Compound, Space group, System, experiment, Method, Remark, top zone-centre optical mode [cm^-1]
orthorhombic chromium monoboride, -, +1.5% shear deformation between [001] and [010], -, HSE06, without LO-TO splitting, 846
BiAcRb2S4, #10, under 4 GPa, -, r2SCAN, without LO-TO splitting, 276
lanthanum tantalate, #36, -, "LaTaO4 (P21/c): highest zone-centre phonon 832 cm⁻¹ (polycrystal, 97.5% dense, infrared reflectivity fit)", PET-MAD-S 1.6 (machine-learned potential), without LO-TO splitting, 802
sulfur dioxide, #15, -, SO2 (Aea2): highest zone-centre phonon 1322 cm⁻¹ (infrared absorption), r²SCAN+D3(BJ), without LO-TO splitting, 914